Computed values

compound	space group	system	method	remark	result	lab value
Mn2MgB2	I4/mmm	-	HSE06	doubtful: it relaxed to a cell whose proportions differ from the given one's by over 8%	lowest Γ-point phonon frequency excluding acoustic modes (imaginary reported as negative) 119.8 cm-1	-
Mo2RhNi	P4/mmm	-	r2SCAN+rVV10	-	formation energy 0.0 eV/atom	-
Cu8V	I4/mmm	+1.5% uniaxial deformation along [001]	PBEsol	not the ground state	cell volume per atom 12 Å³/atom	-
SnCdK2I6	R3	-	HLE16	-	directional harmonic mean hole mass ⟨1/m_h*⟩⁻¹ 1.259 mₑ	-
Ni4Ru2WVSi10	C2	-	optB88-vdW	-	D(E) averaged from about 0.4 eV below to about 0.4 eV above E_F 0.316 states/eV per atom	-
AgRbC2	P42/mmc	-	PET-MAD-S 1.6 (machine-learned potential)	-	bulk elastic modulus 26 GPa	-
ZrSn3S7Te	P3m1	on the lattice of TiSn3S7Te	r2SCAN+rVV10	-	D(E) averaged from about 0.4 eV below to about 0.4 eV above E_F 0.171 states/eV per atom	-
Ru3TaO8	R-3	-	MS0	doubtful: it includes the strain energy of another functional's geometry	formation energy -1.5 eV/atom	-
nickel diselenide	Pa-3	-	r2SCAN+rVV10	-	formation energy -0.3 eV/atom	formation enthalpy -0.376 eV per atom (give or take 0.044, at 298 K)
theta-dinickel silicide	P63/mmc	-	PBEsol	-	cell volume per atom 11 Å³/atom	volume 10.51 Å³/atom (diffraction)
PtCo4Ti5	P4/mmm	-	rMS-RPBEl	-	net magnetization 0.4 μB/atom	-
silicon tetrahydride	C2/c	6 GPa	vdW-DF3-opt1	-	calculated band gap 3.7 eV	-